Task: estimate the r²SCAN result for B2 O4 Pd1 (space group I-42d, No. 122).
Answer: bulk modulus 205 GPa

Task: estimate the r²SCAN result for LiNi2Se2 (space group P-3m1).
Answer: bulk modulus 62 GPa

Task: estimate the r²SCAN result for Se1 Y2 Zn1 (space group Cmcm, No. 63).
Answer: bulk modulus 74 GPa

Task: estimate the r²SCAN result for YZr2Sn (space group Cmcm).
Answer: bulk modulus 76 GPa

Q: What does r²SCAN give for Ca3 O7 V2 (space group Cmc2_1, No. 36)?
A: The bulk modulus is 164 GPa.

Task: estimate the r2SCAN+rVV10 result for spinel CdAl2Se4.
Answer: bulk modulus 74 GPa
When CdAl2Se4 (I-4) is measured, the bulk modulus is 52.1 GPa (at room temperature, by high-pressure x-ray diffraction).

Q: What does r²SCAN give for As1 Hg1 Na1 O4 (space group Cmcm, No. 63)?
A: The bulk modulus is 62 GPa.

Q: What does r²SCAN give for Al1 Cs1 F6 Zn1 (space group Pnma, No. 62)?
A: The bulk modulus is 51 GPa.

Task: estimate the r²SCAN result for Mo4 Si3 V1 (space group I4/mcm, No. 140).
Answer: bulk modulus 250 GPa

Task: estimate the r2SCAN+rVV10 result for Tb2FeC4 (space group Ibam).
Answer: bulk modulus 157 GPa

Q: What does r²SCAN give for Ti1 V3 (space group Immm, No. 71)?
A: The bulk modulus is 120 GPa.

Q: What does r²SCAN give for As2 Ba2 Se5 (space group P2_1, No. 4)?
A: The bulk modulus is 26 GPa.

Task: estimate the r²SCAN result for Ca1 Nb1 Pd6 (space group P4/mmm, No. 123).
Answer: bulk modulus 147 GPa

Task: estimate the r²SCAN result for Hf1 K4 O4 (space group P-1, No. 2).
Answer: bulk modulus 38 GPa

Q: What does r2SCAN+rVV10 give for Ac1 Bi1 Li1 (space group P-6m2, No. 187)?
A: The bulk modulus is 47 GPa.

Task: estimate the r2SCAN+rVV10 result for Hf1 S6 Zr3 (space group C2/m, No. 12).
Answer: bulk modulus 90 GPa